Compound & Space group & System & Functional & Remark & Result & observed \\
\hline
Sn$_{12}$AgPd$_{11}$Mg$_9$Li$_{15}$ & P3m1 & - & r2SCAN+rVV10 & - & shear modulus 40 GPa; Young's modulus 102 GPa & - \\
LiVO3 & P21 & - & r²SCAN & without LO-TO splitting & highest zone-center phonon 1002 cm-1 & - \\
anatase HfO2 & I41/amd & - & r²SCAN & - & shear modulus 49 GPa; Young's modulus 136 GPa & HfO2 (P21/c): shear modulus = 109.2 GPa (powder, sonic resonance at room temperature); HfO2 (phase not stated): Young's modulus = 220 GPa \\
Zn$_5$Cd$_3$Br$_{16}$ & C2 & - & r2SCAN+rVV10 & - & formation energy -1.0 eV/atom & - \\
ZrSe$_2$S & P2$_1$/m & carriers: both & HSE06 & - & least vertical distance from the electrons' band to the next, near its edge, in HSE06, up to 5 eV 0.16 eV; hole mass in HSE06, in the lightest direction 0.53 mₑ; hole mass in HSE06, in the heaviest direction 5.97 mₑ; assured density-of-states mass of the holes in HSE06 3.05 mₑ; complexity factor of the holes in HSE06 4.2; assured complexity factor of the holes in HSE06 4.0 & - \\
Cs$_3$TaNb$_2$O$_6$F$_6$ & No. 7 & - & r²SCAN & - & bulk modulus 56 GPa & - \\
ScTi2W3C6 & R3m & - & GGA-PBEsol & - & formation energy -0.5 eV/atom & - \\
Cs3RbTe3S3 & P1 & - & r2SCAN+rVV10 & - & bulk modulus 16 GPa & - \\
NbMg$_2$LaN$_4$ & I$\bar{4}$2m & - & r²SCAN & - & shear modulus 52 GPa; Young's modulus 136 GPa & - \\
PoTe & P3$_2$21 & - & r2SCAN+rVV10 & - & theoretical least direct gap 0.18 eV & - \\
SnGeTe$_2$ & Fd$\bar{3}$m & - & r2SCAN+rVV10 & - & formation energy -0.1 eV/atom & - \\
LaHTe & P$\bar{6}$m2 & temperature: 900, bands: hse06, carriers: electrons, doping: 19 & phonons at Γ and the response to a field (r2SCAN) & - & static permittivity, as AMSET was given it 14.0; polar phonon's effective energy 38 meV & - \\
Pb3GeS4 & Pm & - & r²SCAN & - & theoretical band gap 1.4 eV & - \\
CoNaGeO$_4$ & P2$_1$/m & temperature: 300 & Boltzmann equation in PET-MAD, on a structure that the potential relaxed and DFT didn't & - & mean lattice thermal conductivity at 300 K by the Boltzmann equation in a learned potential 14.63 W/(m K); lattice thermal conductivity in its best direction at 300 K by the Boltzmann equation in a learned potential 20.98 W/(m K); lattice thermal conductivity in its worst direction at 300 K by the Boltzmann equation in a learned potential 3.73 W/(m K); ratio of the best direction's lattice thermal conductivity to the worst's at 300 K by the Boltzmann equation in a learned potential 5.63; mean lattice thermal conductivity with one isotope of each element at 300 K by the Boltzmann equation in a learned potential 14.90 W/(m K); mean width of the phonons, as a share of their frequency, at 300 K by the Boltzmann equation in a learned potential 1.08 % & - \\
YGdO$_2$Te & I4mm & - & r²SCAN & - & volume 20 Å³/atom & - \\
Mg$_2$TlSbO$_6$ & P$\bar{1}$ & - & r2SCAN+rVV10 & - & shear modulus 53 GPa; Young's modulus 140 GPa & - \\